| compound | symmetry | system | method | remark | result | measured |
|---|---|---|---|---|---|---|
| stishovite (SiO2) | - | - | vdW-DF-C09 | - | volume per atom 8.0 Å³/atom | volume 7.77 Å³/atom (diffraction) |
| Ta3Sn | Pm-3n | +2.4% biaxial strain in the (001) plane | DFT (PBEsol) | - | DOS within ~0.2 eV of EF 1.039 states/eV per atom; energy difference ΔE with respect to the unstrained lattice 19.37 meV per atom; avg. in-plane stress (+ = tension) 7.738 GPa | - |
| Zn7S4Se3 | R3m | R3m order with 14% unlike pairs | DFT (PBE) | - | volume per atom 21.6 Å³/atom | - |
| Al5Ta3 | Pmmm | - | PET-MAD-S 1.6 (machine-learned potential) | - | bulk modulus B0 137 GPa | - |
| BiGa | P4/nmm | - | DFT (PBEsol) | - | volume per atom 25.6 Å³/atom | - |
| zinc-blende SiSn | - | - | AM05 | - | volume per atom 27.1 Å³/atom | - |
| T′-CuNd2O4 | - | - | DFT (PBE) | - | volume per atom 13.4 Å³/atom | volume 13.57 Å³/atom (293 K, diffraction) |
| V5CN4 | R-3m | at 6 GPa | DFT (LDA) | - | calculated energy gap 0.00 eV | - |
| K2MoCl3Br3 | R3m | -2.25% uniaxial strain along [0001] | PET-OMat-S (machine-learned potential) | - | volume per atom 30.7 Å³/atom | - |
| CsCl-type AlIr | - | - | DFT (PBE) | doubtful: the smearing may have much effect on the result | GH 90.95 GPa; polycrystalline Young's modulus (Hill) 241.3 GPa; elastic tensor component C11 305.4 GPa; elastic tensor component C12 194.5 GPa; Hill-averaged Poisson ratio 0.326; speed of sound (longitudinal, polycrystalline) 5.157 km s⁻¹ | - |
| CdMg6Se2Te5 | R3m | - | DFT (LDA) | - | calculated minimum direct energy gap 1.200 eV | - |
| TiSiO4 | I-4 | - | rigid-ion Morse (force field) | without LO-TO splitting | highest Γ-point phonon frequency 1058 1/cm | - |